Si3C2Ge in P3m1 by PET-OMAD-S (machine-learned potential) => incompressibility 141 GPa
wurtzite MgO in P63mc, in the unit cell of ZnO by DFT (PBEsol) => incompressibility 124 GPa; vs lab value: unstrained MgO (Fm-3m): bulk modulus 162.8 GPa (298 K, isothermal)
rhombohedral In5Sb4Bi in R3m by PET-OMAD-S+D3(BJ) (machine-learned potential) => incompressibility 42 GPa
hexagonal ZnS by DFT (PBEsol) => incompressibility 72 GPa; vs lab value: bulk modulus 76.4 GPa (single crystal)